DFT results

Compound, Symmetry, System, expt., Method, Remark, Result
Cd5S2SeTe2, R3m, -2.25% uniaxial strain along [0001], -, GGA-PBEsol, without LO-TO splitting, highest phonon wavenumber at q = 0 (without LO–TO splitting) 280 cm-1
Mg₂ZnO₃, "I4/mmm, No. 139", under biaxial strain of +1.5% in the (001) plane, -, GGA-PBEsol, -, (001) out-of-plane strain -1.125 %
KLaTi₂O₆, "Pmm2, No. 25", fixed KLaHf₂O₆ cell, -, GGA-PBEsol, -, calculated energy gap 2.2 eV
FeSn2, Fmmm, "+2% uniaxial strain along [001], other dimensions held", -, GGA-PBEsol, -, total magnetic moment per atom 0.0 μ_B/atom
La₂WS₆, "R3̄, No. 148", under an applied pressure of 3 GPa, -, optB88-vdW, doubtful, average DOS within approximately ±0.2 eV of the Fermi level 0.176 states/eV per atom
SrPbO₃, "I4/mcm, No. 140", -, -, GGA-PBEsol, doubtful: the gap is so narrow that the bands may be inverted, effective mass of electrons 0.19 m₀
MgZr₃, "Pm3̄m, No. 221", -, -, r²SCAN, -, calculated energy gap 0.0 eV
AsBN₂, "R3m, No. 160", -, -, LDA, -, orientationally averaged effective hole mass (harmonic average) 1.436 m₀
ordered W₀.₅Mo₀.₅Se₁.₅Te₀.₅, "Imm2, No. 44", -, -, PBE+D3(BJ), doubtful, orientationally averaged effective hole mass (harmonic average) 1.058 m₀
SnGe₂O₆, "C2/c, No. 15", under biaxial strain of +0.5% in the (001) plane, -, rigid-ion Morse (force field), -, frequency of the lowest Γ-point optical mode (negative values denote imaginary frequencies) 108.3 cm-1
NaMnHg₂F₇, "Imma, No. 74", -, -, PBE+U, -, volume 15 Å³ per atom
RuSi₂, "Fm3̄m, No. 225", fixed NiSi₂ cell, -, r²SCAN, -, frequency of the lowest Γ-point optical mode (negative values denote imaginary frequencies) 359.2 cm-1
Sr₂AlNbO₆, "P4/mmm, No. 123", -0.75% uniaxial deformation along [100], -, r²SCAN, -, lattice parameter c 7.809 Å; mass per unit volume 5.412 g cm⁻³; mean nearest-neighbour distance 2.081 Å; smallest first-neighbour distance of oxygen 1.947 Å; maximum first-shell O–neighbour separation r_max 1.969 Å; average strain perpendicular to the loading direction 0.184 %
Ba₂YPaO₆, "Fm3̄m, No. 225", under an applied pressure of 10 GPa, -, PET-MAD-S 1.6 (machine-learned potential), -, volume 16 Å³ per atom
InGa₃Al₂N₆, "Pm, No. 6", -, -, GGA-PBEsol, -, volume 12 Å³ per atom
ordered GaP₀.₁₂₅As₀.₇₅Sb₀.₁₂₅, "Pmm2, No. 25", under biaxial strain of -2% in the (001) plane, -, GGA-PBEsol, -, maximum first-shell Ga–neighbour separation r_max 2.571 Å; (001) out-of-plane strain 1.793 %
ZrGe2SiO8, Pmmm, -, -, r²SCAN, -, volume 10 Å³ per atom
Ti₄Co₅Ni, "P4/mmm, No. 123", -, -, MACE-MPA-0 (machine-learned potential), -, volume 13 Å³ per atom
CsCl-type AlRu, -, -, "density = 7.95 g/cm³ (B2), a = 2.992 Å (quoted from Fleischer et al.)", GGA-PBE, -, mass per unit volume 7.850 g cm⁻³; mean nearest-neighbour distance 2.601 Å; lattice parameter along the a axis 3.003 Å; average distance from the Al site to its 8 nearest neighbors 2.601 Å
RbNa₅S₆, "Amm2, No. 38", -, -, WC, -, volume 24 Å³ per atom
GeBiSbTe₄, "R3m, No. 160", +0.8% uniaxial deformation along [11̄00], -, rev-vdW-DF2, -, lattice parameter along the a axis 4.345 Å; lattice parameter c 40.01 Å; mass per unit volume 6.995 g cm⁻³; mean nearest-neighbour distance 3.019 Å; smallest first-neighbour distance of germanium 2.903 Å; maximum first-shell Ge–neighbour separation r_max 3.084 Å
FeIr₂Ni, "P6̄m2, No. 187", -, -, SevenNet-l3i5 (machine-learned potential), -, elastic tensor component C44 70.76 GPa; Poisson's ratio from the Hill-averaged bulk and shear moduli 0.367; longitudinal wave speed c_L in a polycrystal 5.241 km/s; transverse elastic wave velocity in the polycrystal 2.400 km/s; elastic-constant Debye temperature T_D 346.3 K
Cs3Bi, Fm-3m, -, -, r²SCAN, -, bulk modulus B_0 10 GPa
ordered Hf₀.₂₅Zr₀.₇₅O₂, "Immm, No. 71", -, -, LDA, -, orientationally averaged effective hole mass (harmonic average) 1.992 m₀